LDA run on SnH3Br [Cmc2_1, #36] finished: volume = 17.0 Å³ per atom
GGA-PBEsol run on Pb3SnSe3Te [Amm2, #38], under biaxial strain of -1% in the (001) plane finished: energy relative to the unstrained cell = 1.887 meV/atom, mean in-plane stress, positive in tension = -1.036 GPa
GGA-PBEsol run on Ca2RuCu3O6 [C2/m, #12], lattice fixed to that of Ca2RuAg3O6 finished: density of states within about 0.4 eV of the Fermi level = 0.622 states/eV per atom
rev-vdW-DF2 run on CrGaSe3 [P2_1/m, #11], AFM, alternating (010) planes finished: volume = 22.9 Å³ per atom; vs lab value: CrGaSe3 (Pnma): volume = 23.41 Å³/atom (diffraction)
r²SCAN+D3(BJ) run on Hf2VS2Se4 [P-3m1, #164], -0.8% [0001] uniaxial strain finished: volume = 22.5 Å³ per atom
LDA run on IrRhZnGa [F-43m, #216] finished: bulk modulus = 251 GPa
PET-OMat-S (machine-learned potential) run on SrNiIrSn2 [P4/nmm] (remark: without LO-TO splitting) finished: highest zone-center phonon = 196 cm⁻¹
r²SCAN run on Eu2Pt6Si [C2/m, #12] finished: density of states within about 0.2 eV of the Fermi level = 1.437 states/eV per atom, spin polarisation near the Fermi level = 78.03 %, largest spin moment on one atom = 6.624 μB
r²SCAN run on NbW2Ge2Si4 [Fmm2, #42] finished: volume = 14.3 Å³ per atom
WC run on Co3Ga [Pm-3m, #221], under biaxial strain of -2% in the (001) plane finished: magnetic moment = 0.97 μB per atom
rSCAN run on Y3In2N5 [Immm, #71] (remark: doubtful: it includes the strain energy of another functional's geometry) finished: formation energy = -1.17 eV per atom
vdW-DF2 run on Sc4Ir3 [R-3m, #166], -0.5% [11-20] uniaxial strain finished: calculated band gap = 0.00 eV
LDA run on germanium monosulfide [Imm2, #44] finished: density of states within about 0.2 eV of the Fermi level = 0.034 states/eV per atom
PBEsol+DMFT run on Y2CoWO6 [R-3, #148] finished: largest lasting moment of a d shell in the paramagnet = 1.851 μB, largest instantaneous moment of a d shell = 1.923 μB
MACE-MPA-0 (machine-learned potential) run on PbTa2O6 [P4/mmm] finished: elastic constant C44 = 59.73 GPa, Poisson's ratio (Hill average) = 0.312, longitudinal speed of sound in a polycrystal = 5.960 km/s, transverse speed of sound in a polycrystal = 3.117 km/s, elastic Debye temperature = 427.7 K
GGA-PBEsol run on VAu4 [C2/m, #12], +2.4% shear, axes [010] and [100] finished: magnetic moment = 0.00 μB per atom; vs lab value: unstrained VAu4 (Ni4Mo type, I4/m): saturation moment per atom = 0.184 μB
LDA run on Ti2PBi [P6_3/mmc, #194] finished: elastic constant C33 = 191.5 GPa, elastic constant C44 = 113.2 GPa, Poisson's ratio (Hill average) = 0.263, longitudinal speed of sound in a polycrystal = 5.259 km/s, transverse speed of sound in a polycrystal = 2.982 km/s, elastic Debye temperature = 378.0 K
r²SCAN run on RbAgSiBr6 [P312] (remark: doubtful) finished: hole mass (harmonic mean over directions) = 3.541 m_e
PET-OMat-S (machine-learned potential) run on Ir2CoNiAl4 [P4mm, #99] finished: formation energy = -0.79 eV per atom
evGW0@r²SCAN run on C14H14I2N2OZn [P-1, #2] finished: calculated band gap = 4.36 eV
PET-OMat-S (machine-learned potential) run on Ag2HfSO6 [Fm-3m, #225], under an applied pressure of 7.5 GPa finished: volume = 10.4 Å³ per atom
LDA run on Y2As [P4/nmm, #129] finished: formation energy = -1.03 eV per atom
rVV10 run on Sn4Ta4TeSe3 [I4mm, #107], under biaxial strain of +2% in the (001) plane finished: volume = 25.2 Å³ per atom
GGA-PBEsol run on MoReS4, two-dimensional (2D) nanosheet finished: work function = 4.53 eV